Simulation summary

- AgV (Pmma): DFT-r2SCAN cell volume per atom 15.2 Å³/atom
- La3LuP3Sb3Y2 (Cm): MACE-MPA-0 (machine-learned potential) cell volume per atom 28.3 Å³/atom
- chalcopyrite CuBSe2 (I-42d), +1.5% biaxial strain in the (001) plane: DFT-PBEsol cell volume per atom 16.8 Å³/atom
- BaH6Pd (R-3m): DFT-HSE06 cell volume per atom 12.0 Å³/atom
- lithium niobite (P6_3/mmc), +2.4% biaxial strain parallel to (11-20): DFT-r2SCAN cell volume per atom 9.9 Å³/atom; vs expt.: unstrained LiNbO2 (P63/mmc): volume 9.66 Å³/atom (diffraction)
- orthorhombic tungsten monophosphide: DFT-r2SCAN cell volume per atom 14.5 Å³/atom; vs expt.: volume 14.39 Å³/atom (diffraction)
- PbSbO2I (P21/m): DFT (LDA) cell volume per atom 22.8 Å³/atom
- In2NbRh4Ta3 (Amm2), +0.8% biaxial strain parallel to (010): DFT-PBEsol cell volume per atom 16.7 Å³/atom
- Nb2RuTi2 (I4/mmm): DFT-HSE06 cell volume per atom 16.1 Å³/atom
- AgAl3Ti2 (Cmmm), +1.5% biaxial strain parallel to (010): DFT-PBEsol cell volume per atom 16.1 Å³/atom
- CGe2LaW2 (P4/mmm): PET-OMAD-S (machine-learned potential) cell volume per atom 16.7 Å³/atom
- CsRbC2N2 (Pmm2): AM05 cell volume per atom 29.7 Å³/atom